First-principles data

CsAgTeS3 (space group P2_1/c)
functional: DFT-r2SCAN
lattice constant a: 7.962 Å
lattice constant b: 10.93 Å
lattice constant c: 8.720 Å
β of the conventional cell: 105.9 °
experimental value: a = 7.832, b = 10.803, c = 8.668 Å (on the paper's own axes)

C15 NbCo2 (space group Fd-3m), Sn substituting for Co, substitution level 1/16
functional: DFT-r2SCAN
lattice constant a: 6.757 Å
mean distance from the doped site to its 6 nearest neighbours: 2.485 Å
change in volume per atom: 3.743 %

Cs2PtNiH6 (space group P-3m1)
functional: DFT-r2SCAN
lattice constant a: 6.277 Å
lattice constant c: 4.985 Å
density: 5.130 g/cm³
mean distance to the nearest neighbour: 2.030 Å
mean distance from Pt to its 6 nearest neighbours: 1.743 Å

BaCa4Te5 (space group C2/m)
functional: DFT-HSE06
lattice constant a: 15.28 Å
lattice constant b: 4.602 Å
lattice constant c: 11.31 Å
density: 4.489 g/cm³
mean distance to the nearest neighbour: 3.194 Å
β of the conventional cell: 119.5 °

TlIn5S6 (space group P2_1/m), Zn substituting for In (site 4 of 5), substitution level 1/20
functional: DFT-r2SCAN
lattice constant a: 8.816 Å
lattice constant b: 3.937 Å
lattice constant c: 17.60 Å
mean distance from the doped site to its 4 nearest neighbours: 2.446 Å
change in volume per atom: -1.385 %

Ga3Al5P5As3 (space group Cm)
functional: DFT-r2SCAN
lattice constant a: 25.70 Å
lattice constant b: 3.924 Å
lattice constant c: 6.788 Å
β of the conventional cell: 94.99 °

CsAu2P (space group Cmcm)
functional: DFT-HSE06
lattice constant a: 4.585 Å
lattice constant b: 14.79 Å
lattice constant c: 7.648 Å
density: 7.148 g/cm³
mean distance to the nearest neighbour: 2.700 Å
shortest distance between two atoms: 2.357 Å

Co2N (dicobalt nitride) (space group Pnnm)
functional: DFT-r2SCAN
lattice constant a: 4.207 Å
lattice constant b: 4.559 Å
lattice constant c: 2.798 Å
density: 8.163 g/cm³
mean distance to the nearest neighbour: 1.864 Å
mean distance from N to its 6 nearest neighbours: 1.878 Å
experimental value: a = 4.344, b = 4.606, c = 2.853 Å (diffraction, on the paper's own axes), density = 7.66 g/cm³ (X-ray density)

InGa4N5 (space group Cm), Al substituting for Ga (site 3 of 4), 1 in 12
functional: DFT-r2SCAN
lattice constant a: 10.76 Å
lattice constant b: 3.234 Å
lattice constant c: 7.954 Å
mean distance from the doped site to its 4 nearest neighbours: 1.902 Å
change in volume per atom: -0.595 %

CaRh6As4 (space group P-6m2)
functional: DFT-r2SCAN
lattice constant a: 7.226 Å
lattice constant c: 3.775 Å
experimental value: a = 7.201, c = 3.755 Å (diffraction)

HBiSe2O6 (space group Cmc2_1), Ge substituting for Bi, substitution level 1/4
functional: rVV10
lattice constant a: 5.660 Å
lattice constant b: 6.928 Å
lattice constant c: 17.45 Å
mean distance from the doped site to its 5 nearest neighbours: 2.069 Å
change in volume per atom: -0.088 %

Hf2Ge (space group I4/mcm), Bi substituting for Hf, substitution level 1/16
functional: DFT-r2SCAN
lattice constant a: 6.626 Å
lattice constant c: 5.299 Å
mean distance from the doped site to its 15 nearest neighbours: 3.270 Å
change in volume per atom: 1.490 %

MgHg2Zn3Te6 (space group P3m1), Al substituting for Hg (site 2 of 2), substitution level 1/8
functional: DFT-r2SCAN
lattice constant a: 4.462 Å
lattice constant c: 22.02 Å
mean distance from the doped site to its 4 nearest neighbours: 2.650 Å
change in volume per atom: -0.188 %

Hf2ZrNi (space group P4/mmm), Y substituting for Hf, substitution level 1/16
functional: DFT-r2SCAN
lattice constant a: 3.205 Å
lattice constant c: 7.513 Å
mean distance from the doped site to its 4 nearest neighbours: 2.894 Å
change in volume per atom: 1.280 %

PtAu3 (space group P-6m2)
functional: DFT-r2SCAN
lattice constant a: 2.834 Å
lattice constant c: 9.739 Å

wurtzite magnesium telluride, Ge substituting for Te, substitution level 1/18
functional: DFT-r2SCAN
lattice constant a: 4.579 Å
lattice constant c: 7.416 Å
mean distance from the doped site to its 4 nearest neighbours: 2.738 Å
change in volume per atom: -0.460 %